DFT results

Formula, Symmetry, Theory, Result, observed
SnHSe₂, Pm, HSE06, theoretical minimum direct energy gap 0.89 eV; theoretical band gap with SOC 0.41 eV; theoretical smallest same-k valence-to-conduction gap with SOC 0.88 eV, -
Ba₂Pt₆BP, R3̄m, r2SCAN, Bader volume averaged over Ba sites 22.8 Å3; Bader volume averaged over Pt sites 20.5 Å3; Bader volume averaged over B sites 7.5 Å3; Bader volume averaged over P sites 14.5 Å3, -
In₂SnSe₅, P1, HSE06, theoretical minimum direct energy gap 1.74 eV; theoretical band gap with SOC 1.67 eV; theoretical smallest same-k valence-to-conduction gap with SOC 1.67 eV, -
Cu(C₂SO₄F₃)₂·4H₂O, P1̄, r2SCAN+U+rVV10, average volume per atom 10.4 Å^3/atom, "volume 11.55 Å³/atom (293 K, diffraction)"
ScFeNiP₂, I4̄m2, r2SCAN, number of 3d electrons per scandium atom in filled states 2.0; occupied Sc 3d band centre relative to EF -2.81 eV; number of 3d electrons per iron atom in filled states 7.1; occupied Fe 3d band centre relative to EF -2.29 eV; number of 3d electrons per nickel atom in filled states 8.9; occupied Ni 3d band centre relative to EF -2.93 eV, -
Na₂Ru(OH)₆, P3̄, r2SCAN+rVV10, shortest O–H bond length 0.97 Å; shortest Ru–O bond length 2.01 Å; shortest Na–O bond length 2.31 Å, -
AgInSnTe₄, I4̄, r2SCAN+rVV10, "bulk/shear modulus ratio 1.97; speed of sound (longitudinal) 2.88 km/s; shear-wave speed cs 1.59 km/s; average elastic wave velocity vm 1.77 km/s; T_Debye 162 K; κph,min 0.32 W m⁻¹ K⁻¹", -
Mg₇Rh, R3̄m, r2SCAN, "abs. cross section per particle volume (small sphere in water, 400–700 nm) 14 μm²/μm³; abs. cross section per particle volume (small sphere in water, 700–1350 nm) 3.7 μm²/μm³", -
Ba₈Pd₂Cu, C2/m, r2SCAN+rVV10, absolute value of the nuclear quadrupole coupling constant of copper 24.0 MHz; Cu NQR frequency ν_NQR (highest line) 12.1 MHz, -
Cs₄Ta₂S₁₁, Pca2₁, r2SCAN+rVV10, NN S–S separation 2.07 Å; shortest Ta–S bond length 2.24 Å; shortest Cs–S bond length 3.32 Å, -
Cs3U2SCl10, I4/mmm, HSE06, size of the largest magnetic moment inside any uranium atomic sphere 1.53 μB; size of the largest magnetic moment inside any sulfur atomic sphere 0.14 μB, -
Sc2FeAgC, P4/mmm, r2SCAN, Bader volume averaged over Sc sites 10.9 Å3; Bader volume averaged over Fe sites 15.7 Å3; Bader volume averaged over Ag sites 27.3 Å3; Bader volume averaged over C sites 13.8 Å3, -
TlMn2Br6, P-31m, r2SCAN+U+rVV10, theoretical minimum direct energy gap 0.50 eV; theoretical band gap with SOC 0.26 eV, -
NaAgO, I4/mmm, r2SCAN + spin-orbit coupling, valence-band spin splitting Δv 0.00 meV; linear spin-splitting coefficient for holes 0.00 eV Å; conduction-band spin splitting 0.00 meV; spin-splitting parameter α of the conduction band 0.00 eV Å, -
Mg₄Sb₂O₉, P1̄, r2SCAN shifted to the HSE06 gap, long-wavelength refractive index 1.80; electronic dielectric constant 3.25; index of refraction at 589 nm 1.83; long-wavelength birefringence 0.035; double refraction for 589 nm light 0.038; νd 43, -
LaAu₄In₃, R3̄m, r2SCAN, real permittivity ε′ at 633 nm -9.0; imaginary part of the dielectric function at 633 nm 25, -
AgCuPtO4, Imma, r2SCAN+U, Fermi-level DOS including spin-orbit effects 0.31 per eV per atom, -
TlMoBr6, P-1, r2SCAN+U+rVV10, electron density-of-states effective mass 0.89 mₑ; CB effective density of states at 300 K 2.1e+19 cm⁻³; separation between the lowest conduction band and the next one of the same spin 0.15 eV; effective mass (holes) 4.7 mₑ; hole DOS effective mass 5.4 mₑ; effective density of states for holes at T = 300 K 3.2e+20 cm⁻³, -
NbAu, P4/mmm, r2SCAN, DOS at EF 0.75 per eV per atom, -
Ba₈IrPd₃, C222, r2SCAN, formation energy -0.39 eV atom⁻¹, -
La₃Ir₄Zn₇, C2/m, r2SCAN, Bader volume averaged over La sites 20.7 Å3; Bader volume averaged over Ir sites 24.4 Å3; Bader volume averaged over Zn sites 14.8 Å3, -
Sr₁₂Mn₆O₂₃, P1̄, r2SCAN+U, effective density of states for holes at T = 300 K 5.1e+20 cm⁻³; separation of the two highest valence bands in the VBM spin channel 0.30 eV; absolute energy difference between the majority- and minority-spin VBMs 0.06 eV, -
KCdSbTe3, P21/m, r2SCAN+rVV10, shortest Cd–Te bond length 2.82 Å; shortest Sb–Te bond length 2.85 Å; shortest K–Te bond length 3.55 Å, -
Sr₂AuIn₃, Fmmm, r2SCAN, hyperbolic bandwidth 0.00 eV; avg. Im ε_inter for λ from 800 to 2500 nm 23, -